Computed values

According to r2SCAN+rVV10, Ge1 Mn2 Ni3 (space group P6_3/mmc, No. 194) has a largest atom-resolved magnetic moment of 3.96 Bohr magnetons, a magnetic polarization J of 0.00 T, a magnitude of the spin polarization at the Fermi level of 0.0 % and a ferromagnetic stabilization energy relative to the lowest competing magnetic order of -21 meV per magnetic atom.
At the r2SCAN+U level, Cl4 Co1 Mg1 (space group P2/m, No. 10) shows a largest atom-resolved magnetic moment of 2.68 Bohr magnetons, a magnetic polarization J of 0.00 T and a ferromagnetic stabilization energy relative to the lowest competing magnetic order of -1 meV per magnetic atom.
At the r2SCAN+rVV10 level, Fe1 Li1 Si1 (space group P2_1/m, No. 11) shows a largest atom-resolved magnetic moment of 2.24 Bohr magnetons, a magnetic polarization J of 0.00 T, a magnitude of the spin polarization at the Fermi level of 0.0 % and a ferromagnetic stabilization energy relative to the lowest competing magnetic order of -52.6 meV per magnetic atom.
According to r2SCAN meta-GGA, Ag2 Cr1 K3 Te3 (space group P4/nmm, No. 129) has a largest atom-resolved magnetic moment of 4.07 Bohr magnetons, a magnetic polarization J of 0.00 T and a ferromagnetic stabilization energy relative to the lowest competing magnetic order of -273 meV per magnetic atom.
According to r2SCAN meta-GGA, cubic double perovskite Sr2NiOsO6 has a largest atom-resolved magnetic moment of 1.73 Bohr magnetons, a magnetic polarization J of 0.39 T, a magnitude of the spin polarization at the Fermi level of 100 % and a ferromagnetic stabilization energy relative to the lowest competing magnetic order of 42 meV per magnetic atom.
According to r2SCAN meta-GGA, Cs2 F12 Fe3 K1 (space group C2/m, No. 12) (remark: the magnetic order is undecided) has a largest atom-resolved magnetic moment of 3.95 Bohr magnetons, a magnetic polarization J of 0.00 T and a ferromagnetic stabilization energy relative to the lowest competing magnetic order of -71 meV per magnetic atom.
According to r2SCAN+U, MnSO3·H2O (space group Ama2, No. 40) has a largest atom-resolved magnetic moment of 4.25 Bohr magnetons, a magnetic polarization J of 0.00 T and a ferromagnetic stabilization energy relative to the lowest competing magnetic order of -3.9 meV per magnetic atom.
At the r2SCAN+U level, Ba1 F5 Ti1 (space group Imma, No. 74) shows a largest atom-resolved magnetic moment of 0.70 Bohr magnetons, a magnetic polarization J of 0.00 T and a ferromagnetic stabilization energy relative to the lowest competing magnetic order of -2 meV per magnetic atom.
According to DFT (PBE), Ge2 Li1 Mn5 (space group R3m, No. 160) has a largest atom-resolved magnetic moment of 2.91 Bohr magnetons, a magnetic polarization J of 0.24 T and a magnitude of the spin polarization at the Fermi level of 100 %.
At the r2SCAN meta-GGA level, Al2 Lu12 Ni5 (space group Imm2, No. 44) shows a largest atom-resolved magnetic moment of 0.13 Bohr magnetons, a magnetic polarization J of 0.03 T, a magnitude of the spin polarization at the Fermi level of 6 % and a ferromagnetic stabilization energy relative to the lowest competing magnetic order of 6 meV per magnetic atom.
According to r2SCAN meta-GGA, L21 Rh2HfIn (remark: the magnetic order is undecided) has a largest atom-resolved magnetic moment of 0.23 Bohr magnetons, a magnetic polarization J of 0.08 T, a magnitude of the spin polarization at the Fermi level of 5 % and a ferromagnetic stabilization energy relative to the lowest competing magnetic order of 3 meV per magnetic atom.
According to r2SCAN+rVV10, Br2 Gd2 O1 (space group P-3m1, No. 164) has a largest atom-resolved magnetic moment of 6.99 Bohr magnetons, a magnetic polarization J of 0.00 T, a magnitude of the spin polarization at the Fermi level of 0.0 % and a ferromagnetic stabilization energy relative to the lowest competing magnetic order of -50 meV per magnetic atom.
According to r2SCAN meta-GGA, Ag1 Cu3 O4 (space group R-3, No. 148) has a largest atom-resolved magnetic moment of 0.53 Bohr magnetons, a magnetic polarization J of 0.00 T and a ferromagnetic stabilization energy relative to the lowest competing magnetic order of -34 meV per magnetic atom.
According to r2SCAN meta-GGA, Ca1 Mn2 O6 Y1 (space group Pmn2_1, No. 31) has a largest atom-resolved magnetic moment of 2.98 Bohr magnetons, a magnetic polarization J of 0.76 T, a magnitude of the spin polarization at the Fermi level of 100 % and a ferromagnetic stabilization energy relative to the lowest competing magnetic order of 22 meV per magnetic atom.
When LaMnO3 (Pnma) is measured, the ordered moment is 3.7 μB (for Mn). According to r2SCAN meta-GGA, LaMnO3 (space group Pnma) has a largest atom-resolved magnetic moment of 3.40 Bohr magnetons, a magnetic polarization J of 0.78 T and a magnitude of the spin polarization at the Fermi level of 100 %.
According to r2SCAN+U+rVV10, Rb2VBr4 (space group I4/mmm) has a largest atom-resolved magnetic moment of 2.58 Bohr magnetons, a magnetic polarization J of 0.00 T and a ferromagnetic stabilization energy relative to the lowest competing magnetic order of -27 meV per magnetic atom.
At the r2SCAN meta-GGA level, Al2 Mo7 O18 V3 (space group P1, No. 1) (remark: the magnetic order is undecided) shows a largest atom-resolved magnetic moment of 1.57 Bohr magnetons, a magnetic polarization J of 0.19 T and a magnitude of the spin polarization at the Fermi level of 99 %.
According to r2SCAN+U+rVV10, Bi2 Ga1 Mn1 O6 (space group C2/c, No. 15) (remark: the magnetic order is undecided) has a largest atom-resolved magnetic moment of 3.34 Bohr magnetons, a magnetic polarization J of 0.39 T and a ferromagnetic stabilization energy relative to the lowest competing magnetic order of 1 meV per magnetic atom.
At the r2SCAN+U level, Dy1 O6 Sr1 V2 (space group P-1, No. 2) (remark: 4f moments left out) shows a largest atom-resolved magnetic moment of 1.39 Bohr magnetons, a magnetic polarization J of 0.00 T and a ferromagnetic stabilization energy relative to the lowest competing magnetic order of -1.9 meV per magnetic atom.
At the r2SCAN+U level, LiMnPd2O6 (space group C2/m) (remark: the magnetic order is undecided) shows a largest atom-resolved magnetic moment of 3.38 Bohr magnetons, a magnetic polarization J of 0.40 T and a ferromagnetic stabilization energy relative to the lowest competing magnetic order of 0.0 meV per magnetic atom.
As measured, TlFeS2 (C2/m) has an ordered moment of 1.85 μB (powder, for Fe, neutron diffraction). At the DFT (PBE) level, TlFeS2 (space group C2/m) shows a largest atom-resolved magnetic moment of 2.50 Bohr magnetons, a magnetic polarization J of 0.00 T and a ferromagnetic stabilization energy relative to the lowest competing magnetic order of -299 meV per magnetic atom.
According to r2SCAN+U, Cr1 Na1 O6 Tc2 (space group R3, No. 146) has a largest atom-resolved magnetic moment of 2.41 Bohr magnetons, a magnetic polarization J of 0.32 T and a ferromagnetic stabilization energy relative to the lowest competing magnetic order of -138.8 meV per magnetic atom.
At the r2SCAN meta-GGA level, Cu1 Fe1 Mn1 Se3 (space group C222, No. 21) shows a largest atom-resolved magnetic moment of 3.76 Bohr magnetons, a magnetic polarization J of 0.00 T and a ferromagnetic stabilization energy relative to the lowest competing magnetic order of -410 meV per magnetic atom.
At the r2SCANh level, Co1 H4 Hf1 Ti1 (space group R3m, No. 160) shows a largest atom-resolved magnetic moment of 1.35 Bohr magnetons and a magnetic polarization J of 0.54 T.